Calculated properties

| Crystal | Symmetry | Case | lab value | Method | Remark | Result |
|---|---|---|---|---|---|---|
| BeBr2ClCs | Cmc2_1 | - | - | PBEsol | doubtful | hole effective mass mh* harmonically averaged over directions 1.499 mₑ |
| C2N3Ti2W3 | P3m1 | - | - | PBEsol | - | elastic stiffness c13 136.7 GPa; elastic stiffness c33 797.3 GPa; elastic stiffness c44 189.3 GPa; largest single-site spin moment (m_max) 0.088 μ_B; νH 0.236; speed of sound (longitudinal, polycrystalline) 7.272 km s⁻¹ |
| B1 yttrium arsenide | - | - | volume 24.21 Å³/atom (diffraction) | LDA | - | mean atomic volume 23.2 Å^3/atom |
| Pt5Ga | P-1 | - | - | PET-OMat-S (machine-learned potential) | - | mean atomic volume 15.4 Å^3/atom |
| Cl2PtS2 | C2/m | +2.4% uniaxial strain along [010], other dimensions held | - | r2SCAN+D3(BJ) | - | strain energy 4.964 meV atom⁻¹; σ_uniaxial (tensile > 0) 3.132 GPa |
| Be2Pb5S4Se3 | R3m | - | - | PBEsol | - | density ρ 7.210 g/cm3; ⟨dNN⟩ 2.664 angstrom; lattice parameter a 3.903 angstrom; c-axis length 74.34 angstrom; Be-site bond length averaged over the 6 nearest neighbours 2.630 angstrom |
| MgO3V | Cmcm | -3% uniaxial strain along [001], other dimensions held | - | PBEsol | - | total magnetic moment per atom 0.20 μB/atom |
| C2CuLiV4 | P-6m2 | - | - | PET-MAD-S 1.6 (machine-learned potential) | - | mean atomic volume 11.9 Å^3/atom |